First-principles data

[r2SCAN] Sc4TaRu5 (space group P4/mmm): net spin moment = 0.00 μ_B/atom
[r2SCAN] (01-13)-oriented Ti3Cu4Al2 surface (space group P-3m1): surface energy per unit area = 1.91 J m⁻²
[HSE06] Ba3P6O6N8 (space group P-3): computed minimum vertical gap between the valence and conduction bands = 6.13 eV, bandgap calculated with spin–orbit coupling (SOC) = 6.03 eV
[r²SCAN+rVV10] Th2ReAl3 (space group P63/mmc): elastic shear modulus = 65 GPa, Young modulus = 164 GPa
[r²SCAN+rVV10] CaMg3O4 (space group Pm-3m): elastic shear modulus = 114 GPa, Young modulus = 272 GPa
[r2SCAN] (102)-oriented ThNi2Sn2 surface (space group P4/nmm), spin polarisation off: surface energy per unit area = 1.26 J m⁻²
[r²SCAN+rVV10] (100)-oriented wurtzite-derived zinc antimony nitride surface (space group Cmc21): surface energy per unit area = 1.42 J m⁻²
[HSE06] Rb2SnTe5 (space group I4/mcm): computed energy gap = 1.09 eV
[HSE06] tetrarooseveltite (bismuth(III) arsenate): computed energy gap = 4.38 eV
[r²SCAN+rVV10] Nb2S (space group P4/nmm): K_0 = 101 GPa
[r²SCAN+rVV10] (100)-oriented Sc2Au2Tl surface (space group P4/mbm): work function φ = 4.33 eV
[r2SCAN] aluminium sulphide (space group R-3c): E_b (hydrogenic donor) = 37.9 meV, effective Bohr radius of a hydrogenic donor = 13.2 Å, ε_static (point-charge screening) = 14.3
[r2SCAN] Ti3CAs (space group Cmcm): cell volume per atom = 13.7 Å^3/atom
[r²SCAN+rVV10] niobium arsenide (space group I41md): cell volume per atom = 17.4 Å^3/atom [lab value: volume = 17.39 Å³/atom (diffraction)]
[r²SCAN, against HSE06's band edges] β-silicon nitride (space group P63/m), C-on-N substitution: donor transition level below the conduction band minimum = 4.83 eV, ionization energy of the deepest defect level, measured from the nearer band edge = 2.64 eV, acceptor CTL w.r.t. VBM = 2.64 eV, classical barrier for nonradiative carrier capture = 1.65 eV, photon energy at the acceptor emission maximum = 2.32 eV
[r2SCAN] BaAg6Ga2 (space group P4/mmm): density = 8.20 g/cm³, energy above the convex hull of competing phases = 36 meV atom⁻¹, cohesive energy = 2.93 eV atom⁻¹, Fermi-level density of states = 0.38 per eV per atom
[r2SCAN] Zr2S3 (space group Fddd), (100) surface: work function φ = 3.96 eV
[the study of a defect (r²SCAN, against HSE06's band edges, with one trapped carrier's self-interaction removed)] TeSeO4 (space group Ima2), Bi-on-Te substitution: mid-gap defect formation energy in the most favourable chemical-potential limit = 0.09 eV, ΔH_f of the defect at E_F = E_VBM + E_g/2 on its energetically preferred site, in its most favorable growth limit = 0.09 eV
[PBEsol] (121)-oriented HfZnAl surface (space group Imma): work function φ = 4.13 eV
[r²SCAN+rVV10] (11-20)-oriented Rb4MgBr6 surface (space group R-3c): surface energy per unit area = 0.22 J m⁻²
[r²SCAN+rVV10] SmInS3 (space group R3c), (10-11) surface: surface energy per unit area = 0.76 J m⁻²
[HSE06] beta-SrCN2 (space group R-3m): computed energy gap = 4.43 eV
[r²SCAN+rVV10] VOBr (space group Pmmn): cell volume per atom = 17.9 Å^3/atom [lab value: volume = 17.92 Å³/atom (diffraction)]
[HSE06] Ba6SrZr(BO3)6 (space group R-3): computed energy gap = 5.88 eV